Simulation summary

r²SCAN+D3(BJ) predicts that C10H10F6ClN2P (C2/m) (+3% [100]/[010] shear strain) (remark: doubtful) has a hole mass (harmonic mean over directions) of 6.640 m_e.

DFT-HSE06 predicts that zirconium sulfide (Zr2S) (P6_3/mmc) (under an applied pressure of 10 GPa) has a density of states within about 0.2 eV of the Fermi level of 0.291 states/eV per atom.

evGW0@r²SCAN predicts that carbon dioxide (P6_222) has a theoretical smallest direct gap of 10.25 eV.

DFT-r2SCAN gives CdAs2 (I4122) a median energy of the optical transitions of 3.331 eV.

DFT-PBEsol gives Mn3Pt7 intermetallic (C2/m) a theoretical band gap of 0.00 eV.

SCAN+rVV10 predicts that HfTaGe (I4/mmm) has a density of states within about 0.2 eV of the Fermi level of 0.421 states/eV per atom.

evGW0@r²SCAN gives SOI2 (P2_1/m) a theoretical smallest direct gap of 2.388 eV.

PBEsol+SOC predicts that RuCo4Ni5 intermetallic (P3m1) has a theoretical band gap of 0.00 eV.

WC predicts that delafossite AgAlO2 (R-3m) (-0.75% uniaxial strain along [11-20]) (remark: doubtful) has a hole mass (harmonic mean over directions) of 1.173 m_e.

RS-DDH predicts that thallium gallium fluoride (TlGaF6) (R-3) has a theoretical smallest direct gap of 6.772 eV.

HSE12 gives cobalt metal (Cmcm) (ferromagnetically ordered) a net magnetic moment of 1.99 μB/atom. Measurements on Co (P63/mmc) find a saturation moment per atom of 1.71 μB (298 K).

DFT-HSE06 predicts that cesium yttrium scandium oxide (Cs2YScO4) (P-3m1) has an elastic constant C33 of 174.2 GPa, an elastic constant C44 of 25.65 GPa, a Poisson's ratio (Hill average) of 0.281, a longitudinal speed of sound in a polycrystal of 5.262 km/s, a transverse speed of sound in a polycrystal of 2.901 km/s and an elastic Debye temperature of 372.6 K.

B3PW91 gives bismuthinite (Bi2S3) (Pnma) (at 6 GPa) a theoretical band gap of 2.09 eV. As measured, Bi2S3 (orthorhombic, Pnma) at ambient pressure has a band gap of 1.3 eV.

PET-OMat-S (machine-learned potential) predicts that lanthanum copper titanium selenide (La3CuTiSe7) (P6_3) (remark: without LO-TO splitting) has a highest zone-center phonon frequency of 338 cm-1.

DFT-r2SCAN gives silver gallium ditelluride (P-4m2) a volume of 30.7 Å³/atom. In experiments on AgGaTe2 (I-42d), the volume is 29.51 Å³/atom (diffraction).

PBEsol+DMFT predicts that Ti3Sn intermetallic (Pm-3m) ((001) in-plane biaxial strain of +0.8%) has a theoretical band gap of 0.00 eV.